According to r2SCAN, MgFeO2 in I41/amd (remark: doubtful: the run may have ended in a false, metastable or unconverged electronic or spin state; without LO-TO splitting) has a highest Γ-point phonon frequency of 488 cm-1. At the TPSS level, Mg3ZrPd4 in P4/mmm shows an average DOS within approximately ±0.2 eV of the Fermi level of 0.549 states/eV per atom. At the GFN1-xTB (tight binding) level, GeSi2 in Imma ((001) biaxial strain, ε = -2%) shows a calculated direct gap Eg,dir of 0.732 eV. At the MACE-MPA-0 (machine-learned potential) level, FeBi2 in Pnnm (remark: doubtful: it relaxed to a cell whose proportions differ from the given one's by over 8%; without LO-TO splitting) shows a highest Γ-point phonon frequency of 192 cm-1. According to HSE06, InGa3AlAs2Sb3 in Cm (at 3 GPa) has a calculated direct gap Eg,dir of 1.135 eV. According to HSE06, Lu3Si2N3O4 in I-4m2 has a formation energy of -2.28 eV/atom. At the r2SCAN level, Sn2PbSi in P3m1 (at 3 GPa) shows a lattice parameter a of 4.398 Å, a c-axis lattice parameter of 14.66 Å, a mass per unit volume of 6.394 g cm⁻³, an average nearest-neighbour interatomic distance of 2.637 Å, a smallest first-neighbour distance of lead of 2.680 Å and a maximum first-shell bond length around lead of 2.849 Å. According to HSE06, LuGaO3 in R32 has a calculated Eg of 4.91 eV. Experiment gives unstrained NbO (Pm-3m) a volume of 12.44 Å³/atom (diffraction). According to r2SCAN, niobium(II) oxide (NbO) in Pm-3m (uniaxial [111] strain of +1%) has a mean atomic volume of 12.6 Å³/atom. According to PBEsol, trimagnesium dinitride (Mg3N2) in R-3c (at 4 GPa) has a mean atomic volume of 11.6 Å³/atom. At the r²SCAN+D3(BJ)-ATM level, BaTiP2S8 in P-3 shows a harmonic mean of the directional hole effective masses of 1.056 m0. At the PBEsol level, ScCu3Al2O6 in P-3m1 shows a G_VRH of 64.22 GPa, a Hill-averaged Young's modulus of 170.7 GPa, an elastic constant C11 of 247.2 GPa, an elastic constant C12 of 78.62 GPa and an elastic constant C13 of 105.8 GPa. According to PET-OMAD-S (machine-learned potential), ordered Sc0.5In0.25Al0.25N in P3m1 has a G_VRH of 46.43 GPa, a Hill-averaged Young's modulus of 125.9 GPa, an elastic constant C11 of 226.3 GPa, an elastic constant C12 of 117.0 GPa, an elastic constant C13 of 121.2 GPa and an elastic constant C33 of 158.5 GPa. According to optPBE-vdW, Ni3Au3Pd2 in C222 has an average DOS within approximately ±0.4 eV of the Fermi level of 1.361 states/eV per atom, a spin polarization near the Fermi level of -51.04 %, a max. atomic spin moment ms of 0.678 μ_B and an E_mix (ref. Ni3Pd and Au3Pd, both I4/mmm) of 82.44 meV per atom. At the optB86b-vdW level, ordered Hf0.25Zr0.75TaN in I4mm (remark: doubtful: it includes the strain energy of another functional's geometry) shows a formation energy of -1.28 eV/atom. At the PBEsol level, TiZn2Si in P4/mmm (remark: without LO-TO splitting) shows a highest Γ-point phonon frequency of 340 cm-1. At the PBEsol+DMFT level, TiAlN2 in I41/amd shows a largest local d moment surviving at long times in the paramagnet of 0.139 μ_B, a maximum instantaneous local moment of a d shell of 1.432 μ_B and a mass enhancement factor of 1.239. At the r²SCAN+D3(BJ) level, TeSe2 in C2/m ((100) biaxial strain, ε = -3%) shows a strain-induced change in total energy of 16.54 meV per atom and a mean in-plane stress (negative in compression) of -2.670 GPa. According to PBEsol, ordered Mg0.5Zn0.5O in P-6m2 (uniaxial [1-100] strain of +0.8%) (remark: without LO-TO splitting) has a highest Γ-point phonon frequency of 505 cm-1. At the AM05 level, CaNi3B in P4mm shows a formation energy of -0.21 eV/atom. At the rSCAN level, CaYSe2 in P4/mmm (remark: doubtful: it includes the strain energy of another functional's geometry) shows a formation energy of -2.15 eV/atom. According to PBEsol, VAu in P4/nmm (at 4 GPa) has a lowest Γ-point phonon frequency excluding acoustic modes (imaginary reported as negative) of 103.3 cm-1. At the optB86b-vdW level, K2Ag2ThS4 in C2/m shows a mean atomic volume of 24.6 Å³/atom. At the PBEsol level, CuGaC4N4 in P-43m (+1.5% uniaxial strain along [111]) shows a lowest Γ-point phonon frequency excluding acoustic modes (imaginary reported as negative) of 70.45 cm-1, an ε∞ (isotropic average) of 2.902, an isotropically averaged refractive index n(λ → ∞) of 1.703 and an extraordinary minus ordinary refractive index of 0.015.